DFT results

Task: estimate the DFT-PBEsol result for MgZnO2 (R-3m, #166) ((0001)-plane biaxial strain: -3%).
Answer: static dielectric constant 13.9

Task: estimate the DFT-PBE result for Al3InN4 (P-43m, #215) (external pressure of 4.5 GPa).
Answer: length of lattice vector a 4.520 angstrom, mass density 4.526 g cm⁻³, ⟨d_NN⟩ 1.936 angstrom, d_min(In–first shell) 2.113 angstrom, first-shell In bond distance (max.) 2.113 angstrom and volumetric strain -2.440 %

In the lab, unstrained AlSb (sphalerite, F-43m) shows a smallest direct gap of 2.38 eV.
Q: What does HSE06@PBE give for wurtzite AlSb (P63mc) (+2.25% biaxial strain in the (0001) plane)?
A: The theoretical smallest direct gap is 1.205 eV.

Task: estimate the DFT (LDA) result for YGaO3 (C2/m, #12).
Answer: theoretical smallest direct gap 3.344 eV

Task: estimate the DFT (r2SCAN) result for CsPbBrI2 perovskite (P4/mmm, #123).
Answer: theoretical E_gap 1.75 eV

Q: What does PET-OMAD-S+D3(BJ) (machine-learned potential) give for In2SeS (P3m1) (at 3 GPa)?
A: The volume per atom is 24.2 A^3/atom.

Task: estimate the DFT-PBEsol result for B2 RuTi (Pm-3m).
Answer: mean density of states in a window of roughly ±0.2 eV centred on E_F 0.253 states/eV per atom, avg. Fermi velocity v_F 7.476 10⁵ m/s, Hill-averaged shear modulus G_H 112.8 GPa, Hill-averaged Young's modulus 291.5 GPa, elastic stiffness coefficient c11 439.9 GPa and elastic stiffness coefficient c12 131.3 GPa

Task: estimate the DFT (r2SCAN) result for ZrNbO4 (P21212).
Answer: mass density 5.610 g cm⁻³, ⟨d_NN⟩ 2.004 angstrom, length of lattice vector a 4.847 angstrom, lattice parameter b 5.284 angstrom, c-axis lattice parameter 5.735 angstrom and average nearest-neighbor distance at the 6-coordinate Nb site 2.055 angstrom

In experiments on Bi2Se3 (R-3m), the volume is 28.38 Å³/atom (diffraction).
Q: What does r2SCAN+rVV10 give for rhombohedral Bi2Se3 (R-3m, #166)?
A: The volume per atom is 29.1 A^3/atom.

Task: estimate the DFT-PBEsol result for SrBeTiPb2 (P4/nmm) (-1.5% biaxial strain in the (001) plane) (remark: doubtful).
Answer: magnetic moment per atom 0.28 μ_B/atom

Task: estimate the DFT-PBEsol result for Hg3SeTe2 (I-4m2, #119) (at the lattice parameters of Cd3SeTe2).
Answer: elastic stiffness coefficient c44 19.37 GPa, ν_H 0.374, v_L (polycrystal) 2.874 km/s, shear sound speed (polycrystalline) 1.288 km/s and Debye temperature from elastic wave velocities 136.0 K

Q: What does HSE06@PBE give for an ultrathin sheet of H2CdO2 (under an in-plane biaxial strain of -2%)?
A: The EA is 1.76 eV.